cubic perovskite YbCsF3 by PBE → total magnetic moment per atom 0.00 μB/atom
Sn3ZnNi3Nb2 [I-4m2, #119] by r2SCAN → average volume per atom 17.6 A^3/atom
AlPbCsTe3 [Cmcm, #63] by r²SCAN, under hydrostatic pressure → hydrostatic bulk modulus 15 GPa
SbSeOF7 [P1, #1] by r²SCAN+D4 → total magnetic moment per atom 0.00 μB/atom
LaYO3 [R3c] by derived from the RPA on formation and cohesion (on PBEsol's orbitals) → ΔEf per O atom (RPA) -6.13 eV
AgPaS3 [Cmcm] by r2SCAN → total magnetic moment per atom 0.00 μB/atom
MnNaCl3 [Pnma, #62] by r²SCAN+U → maximum local moment m_max 4.49 μB, magnetisation μ0M 0.00 T, lowest energy among non-FM spin configurations, referenced to FM -28 meV per magnetic atom
In3Na4I13 [P-43m, #215] by PBE → total magnetic moment per atom 0.00 μB/atom
URbTeSe [R-3m, #166] by PBE → maximum local moment m_max 2.59 μB, magnetisation μ0M 0.25 T, abs(P(EF)) 100 %, lowest energy among non-FM spin configurations, referenced to FM 0.0 meV per magnetic atom
Pt3AgO6 [Cmmm, #65] by r2SCAN (remark: the magnetic order is undecided) → maximum local moment m_max 0.24 μB, magnetisation μ0M 0.07 T, abs(P(EF)) 31 %, lowest energy among non-FM spin configurations, referenced to FM 0.3 meV per magnetic atom
MnBe2O3 [Cmc21, #36] by r²SCAN+U+rVV10 → formation enthalpy -2.65 eV per atom
Ba2MgTeO6 [Fm-3m] by HSE06 → computed band-gap energy 3.94 eV
RuLaCa4 [C2/c, #15] by r2SCAN → average volume per atom 37.1 A^3/atom
K2O [Pnma, #62] by r2SCAN → average volume per atom 19.8 A^3/atom; vs observed: K2O (Fm-3m): volume 22.22 Å³/atom (diffraction)
RhAgK2F6 [R3, #146] by HSE06 → computed band-gap energy 4.42 eV
ZnCaCsCl5 [C2/c, #15] by r²SCAN+rVV10 → total magnetic moment per atom 0.00 μB/atom
Mn3Rb2F12 [R-3m, #166] by r²SCAN+U (remark: the magnetic order is undecided) → total magnetic moment per atom 0.65 μB/atom
TiNiS2 [P3m1, #156] by PBEsol, from the elastic constants → longitudinal elastic wave velocity of the polycrystalline aggregate 6.82 km s⁻¹, vt (polycrystal) 3.60 km s⁻¹, ΘD (elastic) 483 K
Li2BaMgP2O8 [P-3, #147] by HSE06 → formation enthalpy -2.74 eV per atom
InLaS2 [R-3m, #166] by DD-r²SCANH with spin-orbit coupling → DD-r2SCANH minimum direct gap minus fundamental gap 0.56 eV
VLaO3 [R-3m, #166] by PBE+U (remark: the magnetic order is undecided) → maximum local moment m_max 1.40 μB, magnetisation μ0M 0.00 T; vs observed: VLaO3 (distorted perovskite): ordered moment 1.3 μB (for V, 4.2 K, neutron diffraction)
Mn2LiO3 [Immm, #71], double counting: following, kelvin: 600 by PBEsol+DMFT at 600 K, paramagnetic → DMFT gap in the paramagnetic phase 0.0 eV, largest dynamically screened local magnetic moment along a single axis in the paramagnetic phase (DMFT) 4.3 μB, maximum DMFT instantaneous local moment √⟨m_z²⟩ 4.42 μB
NaBiS2 [C2/c] by HSE06+D3 → total magnetic moment per atom 0.00 μB/atom
Pb3Te2Se [Imm2, #44] by r2SCAN → average volume per atom 33.5 A^3/atom